Within r2SCAN meta-GGA, VWCr2 (Cmmm, orthorhombic) is found to have a V/N of 13.6 A^3/atom. YMg3N3 (P63/mmc) was studied in r2SCAN meta-GGA, where its formation energy ΔEcp relative to the most competing phases equals 51 meV per atom. Within HSE06 hybrid DFT, MnO2 (I4/m) is found to have a V/N of 11.1 A^3/atom. In experiments on it, the volume is 11.43 Å³/atom (diffraction). Cu2MoO4(01-12) (R-3, rhombohedral) was studied in r2SCAN+U+rVV10, where its surface energy γ equals 0.52 J/m2. Within r2SCAN+U, Cr2Br3Cl3 (R32) is found to have a density of 3.91 g/cm3 and a formation energy ΔEcp relative to the most competing phases of 85 meV per atom. CuIn2Ge2N5 (P1, triclinic) was studied in r2SCAN meta-GGA, where its V/N equals 12.8 A^3/atom. In7Si2 (P-3m1, trigonal) was studied in r2SCAN meta-GGA, where its V/N equals 25.8 A^3/atom. Within r2SCAN+rVV10, Bi2GeSe4(0001) (R-3m, rhombohedral) is found to have a surface energy γ of 0.15 J/m2. Within GW (G0W0 from HSE06), K3InAs2 (Ibam, orthorhombic) (start: HSE06) is found to have a calculated band gap of 1.71 eV. Within r2SCAN+rVV10, WFeBi2 (P-3m1) (remark: the magnetic order is undecided) is found to have a net magnetic moment μ of 0.67 μ_B/atom. FeAuF5 (C2/c) was studied in HSE06 hybrid DFT, where its calculated band gap equals 2.74 eV. Ca2Fe3RuSi4(001) (P1, triclinic) was studied in r2SCAN meta-GGA, where its surface energy γ equals 1.43 J/m2. Within r2SCAN+rVV10, Hg3Cd4Te6I2 (P3m1, trigonal) is found to have a density of 6.46 g/cm3, a formation energy ΔEcp relative to the most competing phases of 20 meV per atom and a cohesive energy per atom of 2.09 eV per atom. HgCd2BeTe4 (Cmc21, orthorhombic) was studied in r2SCAN+rVV10, where its ΔEf equals -0.39 eV per atom. Sr5CaRu3H18 (P3m1, trigonal) was studied in r2SCAN meta-GGA, where its H2 release energy equals 2.08 eV per molecule and its first-step weight loss due to H2 release equals 1.89 %. ScCrTaO7 (C2/m, monoclinic) was studied in r2SCAN+rVV10, where its ΔEf equals -2.67 eV per atom. Within r2SCAN+rVV10, Nb2S5 (R-3m, rhombohedral) (remark: the magnetic order is undecided) is found to have a net magnetic moment μ of 0.00 μ_B/atom. Sn2B2O7 (C2/m, monoclinic) was studied in DD-r2SCANH with spin-orbit coupling, where its calculated band gap equals 5.26 eV. BaCu2O3 (I41/amd) (transition: Néel) was studied in HSE06 fit to orders, where its Curie-Weiss temperature from HSE06 energy mapping equals -71 K. Within r2SCAN+rVV10, NiCo3S4 (R-3m, rhombohedral) is found to have a net magnetic moment μ of 0.00 μ_B/atom. Within r2SCAN+U, MnFe2IrO6 (Pna21, orthorhombic) is found to have a net magnetic moment μ of 0.00 μ_B/atom. Within r2SCAN+rVV10, Ni3TiTe5 (P21/m, monoclinic) (remark: the magnetic order is undecided) is found to have a net magnetic moment μ of 0.04 μ_B/atom. Within r2SCAN+rVV10, In2F3 (C2/m, monoclinic) is found to have a shear modulus μ of 19 GPa and a modulus of elasticity of 48 GPa. Within r2SCAN meta-GGA, YPd4Au7 (P-1, triclinic) is found to have a V/N of 17.2 A^3/atom. Within r2SCAN meta-GGA, FeAl2B2 (P4/mbm, tetragonal) (plane: (0 0 1), along: 1 0 0) is found to have an ideal shear strength on the (001) plane along the a axis of 14.9 GPa and a shear strain corresponding to the ideal shear strength of 20 %. Within r2SCAN+U, FeAlRh2O6 (P-6m2, hexagonal) is found to have a shear modulus μ of 102 GPa and a modulus of elasticity of 267 GPa. ZrTi2Fe2Rh3Sn3 (Imm2, orthorhombic) was studied in r2SCAN meta-GGA, where its density equals 8.70 g/cm3, its formation energy ΔEcp relative to the most competing phases equals 39 meV per atom, its cohesive energy per atom equals 5.16 eV per atom and its total density of states (TDOS) at EF equals 0.57 per eV per atom. Within r2SCAN meta-GGA, Zr2W3B3 (Cmcm) is found to have a ΔEf of -0.54 eV per atom. NiSi3 (R-3m, rhombohedral) was studied in r2SCAN meta-GGA, where its ΔEf equals -0.21 eV per atom. Sr2LaScO5 (Pm, monoclinic) was studied in r2SCAN meta-GGA, where its V/N equals 15.8 A^3/atom. NaSrP (P-62m, hexagonal) was studied in the relaxation of a second structure type (r2SCAN), where its change in DFT band gap on going to the half-Heusler structure equals 0.28 eV and its relative change in volume on going to the half-Heusler phase equals 14.6 %. Within r2SCAN+U, V2SiO4 (Pmma, orthorhombic) is found to have a V/N of 10.1 A^3/atom.